DFT results

CdSb₂ (cadmium antimonide) (I4₁22) / r2SCAN / net magnetization 0.00 μ_B/atom
NiSn₂ intermetallic (Fm3̄m), (110) surface plane, non-spin-polarized / r2SCAN / γ_surf 0.72 J/m^2
HoPt5Si (P4/mmm) / r2SCAN / bulk modulus 208 GPa
Sc₂S₃ (scandium sulfide) (R3̄c) / r2SCAN / shear modulus 39 GPa / elastic modulus 102 GPa
Cu₂CdSiTe₂Se₂ (Fmm2) / HSE06 / calculated energy gap 1.16 eV
TiTaO₄ (titanium tantalum oxide) (I4₁md) / r2SCAN+DMFT at 600 K / DMFT fractional weight of one magnetic ion species in the states at the poorer gap edge 40 %
LiTaO2 (P63/mmc) / G0W0@r2SCAN, before the exciton / calculated G0W0 band gap without excitonic effects 2.84 eV
Zr₂ZnN (zirconium zinc nitride) (Cmcm) / r2SCAN / formation energy -1.15 eV/atom
RhPdSb (rhodium palladium antimonide) (P4/nmm) / r2SCAN / relative energy of the half-Heusler phase 109 meV per atom
stishovite (SiO₂) (P4₂/mnm), (100) surface plane / r2SCAN / valence band maximum below the vacuum level 8.93 eV [observed: SiO2 (amorphous): ionisation energy 9.4 eV]
Ca₃Ni₇B₂ (calcium nickel boride) (P6₃/mmc) / r2SCAN / atomic volume 13.2 A^3/atom [observed: Ca3Ni7B2 (R-3m): volume 13.71 Å³/atom (diffraction)]
Ba3AlSb3 (Cmce) / G0W0@r2SCAN / calculated smallest vertical QP gap minus fundamental QP gap (G₀W₀ without e–h interaction) 0.00 eV
Mn₃Pt intermetallic (P6₃/mmc), (303̄1) surface plane / r2SCAN / γ_surf 1.84 J/m^2
Zr8Ru3Zn (P422) / r2SCAN / formation energy -0.32 eV/atom
InTi₄N₃ (indium titanium nitride) (P6₃/mmc), (101̄0) surface plane / r2SCAN / electron work function 3.37 eV
Ca2Ni3O8 (C2/m) / r2SCAN+U / atomic volume 11.0 A^3/atom
LaCrO₃ (lanthanum chromium oxide) (Pnma) / r2SCAN+U / volumetric mass density 6.73 g cm⁻³ [observed: density 6.74 g/cm³ (perovskite)]
CsCu2Br3 (Cmcm) / HSE06 / calculated smallest direct gap 3.09 eV / bandgap calculated with spin–orbit coupling (SOC) 3.06 eV [observed: optical gap 3.89 eV (powder, photoluminescence excitation peak at room temperature)]
TiTaRu₂ intermetallic (Fm3̄m) / r2SCAN / atomic volume 15.1 A^3/atom
Ba8SrB6N12 (Pm-3m) / r2SCAN / bulk modulus 68 GPa
CaCuAs (calcium copper arsenide) (P6₃/mmc) / r2SCAN+rVV10 / bulk modulus 73 GPa
Zn2TeSe (P-4m2) / HSE06+D3 / net magnetization 0.00 μ_B/atom
SrSeO₃ (P2₁/m) / r2SCAN / volumetric mass density 4.65 g cm⁻³ / formation energy ΔEcp relative to the most competing phases -129 meV per atom / cohesive energy 4.62 eV/atom
Th₄Ni₂C₅ (thorium nickel carbide) (P2/m) / derived from the RPA on the volume (on r2SCAN's orbitals) / thorium mass per unit volume (RPA) 8.66 g cm⁻³